DFT results

Compound & Space group & Case & lab value & Theory & Remark & Result \\
\hline
CsSr₆N₁₂ & I4/mmm & - & - & hybrid DFT (HSE06) & - & calculated band gap Eg 0.00 eV \\
Th₂BCl₂ & R3̄m & - & - & r²SCAN+rVV10 & - & shear modulus 22 GPa; Young's modulus of elasticity 56 GPa \\
Ba2CuO3 & Immm & - & - & r²SCAN+rVV10 & - & formation energy -2.25 eV atom⁻¹ \\
cubic ScN & - & - & formation enthalpy -67.5 kcal/mol, or -1.46 eV/atom & r²SCAN+rVV10 & - & formation energy -2.26 eV atom⁻¹ \\
NiCuSb₂ & Pnnm & - & NiCuSb2 (P-3m1): volume 18.26 Å³/atom (diffraction) & DFT (r2SCAN) & - & volume 18.2 Å³/atom \\
Ag₁₁V₄O₁₆ & P1 & Va_O⁰, O-rich & - & r²SCAN+U & - & defect formation enthalpy ΔHf 2.75 eV \\
Hf₄In₂C₃ & P3̄m1 & (0001)-oriented surface & - & DFT (r2SCAN) & on (0001), next to In & r2SCAN H₂(g) dissociative chemisorption barrier 1.09 eV; r2SCAN transition-state energy for H₂ dissociation 1.09 eV; r2SCAN final-state (FS) energy of H₂ split into neighbouring adsorbates 0.26 eV \\
Al2Si2B2O5N2(PO4)(OH) & P1 & - & - & DFT (r2SCAN) & - & energy above the convex hull of competing phases 30 meV atom⁻¹ \\
Li₃Ti₃Ta₅Ir₈Si₈ & R3m & - & - & DFT (r2SCAN) & - & volume 15.5 Å³/atom \\
Rh & Fm-3m & - & shear modulus 153 GPa, Young's modulus 386 GPa (fcc) & DFT (r2SCAN) & - & shear modulus 163 GPa; Young's modulus of elasticity 411 GPa \\
CoRuPd & R-3m & - & - & DFT (r2SCAN) & - & volume 13.3 Å³/atom \\
RhPd₂As₆ & P2₁/c & - & - & DFT (r2SCAN) & - & volume 18.0 Å³/atom \\
Ag₂VO₄ & R3̄m & (011̄5)-oriented surface & - & DFT (r2SCAN) & - & surface energy per unit area 0.58 J m⁻² \\
LaY₂Ag₃F₁₂ & P3 & (101̄2)-oriented surface & - & DFT (r2SCAN) & - & surface energy per unit area 0.62 J m⁻² \\
Ni3Pt2Ga10 & R-3m & (0001) surface & - & DFT (r2SCAN) & on (0001), nearest to Ga and Pt & r2SCAN final-state (FS) energy of CH₄ split into neighbouring adsorbates 0.42 eV \\
LiGeO2F & P21/m & - & - & r²SCAN+rVV10 & - & magnetic moment 0.00 μB/atom \\
Zn19Ge(CN2)20 & P1 & (111) surface & - & DFT (r2SCAN) & - & surface energy per unit area 0.38 J m⁻² \\
ZrMnGe & I4/mmm & - & - & DFT (r2SCAN) & - & volume 17.3 Å³/atom \\
Zn₂NiO₄ & P4₁22 & - & - & DFT (r2SCAN) & - & volume 10.0 Å³/atom \\
Sr₅H₂Si₂O₈ & P2₁/c & - & - & DFT (r2SCAN) & - & energy gain upon hole self-trapping 1.28 eV; hole polaron level depth (ε_pol − E_VBM) 4.22 eV \\
o-Ni₄B₃ & - & (311)-oriented surface, treated as non-magnetic & - & DFT (r2SCAN) & - & electron work function 5.02 eV \\
Ca₂As₂O₅ & Pnma & - & - & DFT (r2SCAN) & - & ρ_calc 3.88 g cm⁻³; energy above the convex hull of competing phases -55 meV atom⁻¹; cohesive energy per atom 5.04 eV atom⁻¹ \\
PbSn3O8 & Cmmm & - & - & G0W0 with the Wannier-Mott model (from r²SCAN) & with the binding by the Wannier-Mott model & calculated G0W0+BSE optical gap 2.03 eV; lowest direct exciton energy (G0W0+BSE) 2.03 eV \\
Cu₃Ta₇O₁₉ & P6₃/m & (101̄1)-oriented surface & - & DFT (r2SCAN) & may be polar & surface energy per unit area 1.42 J m⁻² \\